Compound  Symmetry  Case  experiment  Method  Computed energy gap [eV]
Sn3NiBa  I4mm, tetragonal  -1% (001) biaxial strain  -  HSE06  0.00
RbS3Br  R3m, rhombohedral  -  -  HSE06  2.77
PtBaP  P-6m2, hexagonal  -  PtBaP (P213): band gap 0 eV (a metal, no gap)  PBEsol  0.00
Mg7HgO8  Cmmm  -  -  DD-r2SCANH  3.50